Calculated properties

CuNiCo (space group P3m1, No. 156) was studied in PBEsol+SOC, where its mean density of states in a window of roughly ±0.2 eV centred on EF equals 1.074 states/eV per atom, its largest single-site spin moment (m_max) equals 1.567 μB and its maximum on-site orbital magnetic moment (absolute value) equals 0.067 μB. In2ScSiS2 (space group C2/c, No. 15) (pressure: 4 GPa) was studied in DFT (r2SCAN), where its mean density of states in a window of roughly ±0.4 eV centred on EF equals 0.266 states/eV per atom. Po3AsP (space group P2/c, No. 13) (+2.25% biaxial strain parallel to (100), zero out-of-plane strain) was studied in SCAN+rVV10, where its calculated energy band gap equals 0.0 eV. Ni2CaGeSi (space group P4/nmm, No. 129) was studied in DFT-PBEsol, where its bulk modulus B equals 116 GPa. ferroelectric lithium metatantalate (space group R3c, No. 161) was studied in DFT-PBEsol, where its volume per atom equals 11 Å3/atom. As measured, it has a volume of 10.56 Å³/atom (diffraction). Within DFT (r2SCAN), AlGa6N3As4 (space group Imm2, No. 44) (under +1.12% shear between [010] and [001]) is found to have a strain energy of 0.469 meV per atom and a shear stress τ of 0.789 GPa. Within HLE17, AlOBr (aluminium oxybromide) (space group Pmmn, No. 59) is found to have a me* of 0.41 m_0. HfV3Ga2C2 (space group P3m1) was studied in DFT-PBEsol, where its volume per atom equals 13 Å3/atom. TiHf3Se5Te3 (space group P3m1, No. 156) (under uniaxial strain of +0.8% in the [1-100] direction) was studied in r2SCAN+D3(BJ) (remark: doubtful), where its mean density of states in a window of roughly ±0.4 eV centred on EF equals 0.254 states/eV per atom. Within MACE-MPA-0 (machine-learned potential), GaIn2BAs4 (space group I-42m, No. 121) is found to have a volume per atom of 24 Å3/atom. Within SevenNet-l3i5 (machine-learned potential), Co3SmB (space group Pm-3m, No. 221) (lattice fixed to that of SmRh3B) is found to have a modulus of rigidity (Hill average) of 22.18 GPa, a Young's modulus E in the Hill approximation of 56.42 GPa, an elastic modulus C11 of 93.63 GPa, an elastic modulus C12 of 15.09 GPa, an elastic modulus C44 of 14.83 GPa and a Poisson's ratio (Hill) of 0.272. Within DFT-PBEsol, Ti2FeAuCo2Al2 (space group P-4m2) (-1.5% biaxial strain in the (001) plane) is found to have a strain along the (001) plane normal of 1.793 %. Rh3Nb2 (space group I4/mmm, No. 139) was studied in DFT-PBEsol, where its mean density of states in a window of roughly ±0.2 eV centred on EF equals 0.822 states/eV per atom. Within PET-OMat-S (machine-learned potential), TaZrW2C3 (space group R3m) is found to have a bulk modulus B of 256 GPa. Within SCAN+rVV10, Al6N2P3As (space group P3m1, No. 156) (biaxially strained by +2% in the (0001) plane) is found to have a volume per atom of 18 Å3/atom. Within HSE06+D3, CO (carbon monoxide) (space group Pnma, No. 62) is found to have a calculated energy band gap of 7.6 eV. Within r2SCAN+rVV10, Ni2MoNbTi4 (space group P4/mmm, No. 123) is found to have a mean density of states in a window of roughly ±0.2 eV centred on EF of 0.950 states/eV per atom. Mg2AsN3 (space group Cmc21, No. 36) was studied in DFT-PBEsol (remark: doubtful: two programs disagree under PBEsol), where its formation energy from the elements equals -0.6 eV/atom. Within MACE-MPA-0 (machine-learned potential), VFeRhPt (space group Pmmm) is found to have a formation energy from the elements of -0.4 eV/atom. PbBa2Br3I3 (space group P-62c, No. 190) was studied in hybrid DFT (HSE06), where its volume per atom equals 36 Å3/atom. Pd5Sr (space group F-43m, No. 216) was studied in DFT (LDA), where its volume per atom equals 17 Å3/atom. As measured, Pd5Sr (P6/mmm) has a volume of 18.37 Å³/atom (diffraction). Within DFT (r2SCAN), Ta3Si (space group I-4, No. 82) is found to have a mean density of states in a window of roughly ±0.4 eV centred on EF of 0.601 states/eV per atom. NiCo2Fe9 (space group P4/mmm, No. 123) was studied in DFT-PBEsol, where its formation energy from the elements equals 0.0 eV/atom. CuCoW (space group I4mm, No. 107) was studied in DFT (r2SCAN), where its mass density equals 13.61 g cm⁻³, its nearest-neighbor distance averaged over all atoms equals 2.509 Å, its a-axis lattice constant equals 3.050 Å, its c-axis lattice parameter equals 8.039 Å and its mean distance d_avg of the 14 nearest atoms from the Co site equals 2.696 Å.